{"compound": "HfSnS2Te2", "space_group": "P3m1", "system": "-1% biaxial strain in the (0001) plane", "method": "PBE+D3(BJ)", "D(E) averaged from about 0.2 eV below to about 0.2 eV above EF [states/eV per atom]": 0.306, "strain energy Es [meV atom⁻¹]": 1.624, "average of the two in-plane principal stresses (tension taken as positive) [GPa]": -1.010}
{"compound": "hexagonal ZrMoN₂", "space_group": "P6̄m2", "method": "MACE-MPA-0 (machine-learned potential)", "remark": "doubtful: it relaxed to a cell whose proportions differ from the given one's by over 8%", "arithmetic mean of the Voigt and Reuss shear moduli [GPa]": 88.77, "polycrystalline Young's modulus (Hill) [GPa]": 235.0, "elastic modulus C11 [GPa]": 383.1, "elastic modulus C12 [GPa]": 214.6, "elastic modulus C13 [GPa]": 170.6, "elastic modulus C33 [GPa]": 228.4}
{"compound": "rhombohedral ScZnAlO₄", "space_group": "R3m", "method": "PBEsol+U", "average volume per atom [A^3/atom]": 10.6}
{"compound": "LiPbTiH6", "space_group": "F-43m", "method": "HSE", "calculated electronic band gap [eV]": 0.00}
{"compound": "NbNi9Al2", "space_group": "P4/mmm", "method": "GGA-PBE", "remark": "doubtful: it includes the strain energy of another functional's geometry", "E_form [eV atom⁻¹]": -0.41}
{"compound": "FeSe", "system": "sheet", "method": "GGA-PBE", "remark": "doubtful", "D(E) averaged from about 0.2 eV below to about 0.2 eV above EF [states/eV per atom]": 0.695}
{"compound": "rhombohedral AgAl", "space_group": "R3̄m", "system": "+1.6% [0001] uniaxial strain", "method": "SevenNet-0 (machine-learned potential)", "strain energy Es [meV atom⁻¹]": 1.293, "uniaxial stress (+ tensile, − compressive) [GPa]": 1.482}
{"compound": "monoclinic Y₂ZrO₅", "space_group": "C2/c", "method": "HSE", "calculated electronic band gap [eV]": 5.96}
{"compound": "rhombohedral Ga₃BAs₄", "space_group": "R3m", "method": "GGA-PBE", "average volume per atom [A^3/atom]": 21.3}
{"compound": "tetragonal ZrHf₃O₈", "space_group": "P4̄m2", "system": "at p = 12 GPa", "method": "GGA-PBE", "calculated electronic band gap [eV]": 4.18}
{"compound": "moissanite-6H (silicon carbide)", "system": "under biaxial strain of +1% in the (0001) plane", "method": "GGA-PBE", "effective mass of electrons [mₑ]": 0.46, "measured": "unstrained SiC (6H, P63mc): electron mass = 0.69 m_e"}
{"compound": "rhombohedral CsPt₂Se₃", "space_group": "R3̄m", "system": "under biaxial strain of -0.5% in the (0001) plane", "method": "GGA-PBE", "calculated smallest valence-to-conduction band gap at the same k-point [eV]": 1.056}
{"compound": "HfZr3Se8", "space_group": "Amm2", "method": "LAK", "remark": "doubtful: it includes the strain energy of another functional's geometry", "E_form [eV atom⁻¹]": -1.16}
{"compound": "cubic VCoSi", "space_group": "F4̄3m", "method": "r²SCAN", "cell parameter a [Å]": 5.381, "density [g cm⁻³]": 5.881, "mean NN distance [Å]": 2.330, "minimum first-shell coordination distance d_min of Si [Å]": 2.330, "largest Si–ligand distance in the first coordination shell [Å]": 2.330}
{"compound": "tetragonal Pb₂HfZrO₆", "space_group": "I4/m", "method": "GGA-PBE", "calculated electronic band gap [eV]": 2.15}
{"compound": "trigonal InGaPAs", "space_group": "P3m1", "system": "shear strain of +5.4% between the [11̄00] and [112̄0] directions", "method": "PET-OMAD-S (machine-learned potential)", "strain energy Es [meV atom⁻¹]": 6.255, "shear stress component [GPa]": 1.544}
{"compound": "orthorhombic NbW₂Mo₂", "space_group": "Fmmm", "method": "GGA-PBE", "average volume per atom [A^3/atom]": 16.3}
{"compound": "hR3-calcium disilicide", "system": "under biaxial strain of -1.2% in the (0001) plane", "method": "PET-OMat-S (machine-learned potential)", "average volume per atom [A^3/atom]": 22.2, "measured": "unstrained CaSi2 (P-3m1): volume = 22.25 Å³/atom (diffraction)"}
{"compound": "tetragonal Mn₆AuGaC₂", "space_group": "P4/mmm", "system": "ε_biax = +1% in the (100) plane, all other strains zero", "method": "GGA-PBE", "magnetic moment per atom [μ_B/atom]": 1.46}
{"compound": "zinc-blende InP", "space_group": "F-43m", "method": "RPBE", "hole effective mass (harmonic mean over directions) [mₑ]": 0.144, "measured": "hole mass = 0.64 m_e"}
{"compound": "W2Mo2S5Se3", "system": "sheet, +2.4% uniaxial strain in its plane, at right angles to a shortest lattice vector", "method": "HSE06@PBE", "calculated electronic band gap [eV]": 1.97}
{"compound": "tetragonal WCrO₆", "space_group": "P4/mmm", "system": "under biaxial strain of -2% in the (001) plane", "method": "GGA-PBE", "remark": "doubtful", "maximum local spin moment [μ_B]": 0.105, "strain energy Es [meV atom⁻¹]": 19.70}
{"compound": "tetragonal Na₂VSiO₅", "space_group": "P4/nmm", "method": "PBE+U", "average volume per atom [A^3/atom]": 12.2}
{"compound": "Mg6Zn2Te7Se", "space_group": "Imm2", "system": "-0.75% biaxial strain in the (001) plane", "method": "SevenNet-0 (machine-learned potential)", "strain energy Es [meV atom⁻¹]": 0.812, "average of the two in-plane principal stresses (tension taken as positive) [GPa]": -0.664}